First-principles data

compound & measured & theory & volume per atom [Å³ per atom] \\
\hline
hcp hafnium & volume 22.38 Å³/atom (diffraction) & MACE-MPA-0 (machine-learned potential) & 22.4 \\
fcc iridium & volume 14.15 Å³/atom (diffraction) & r2SCAN & 14.2 \\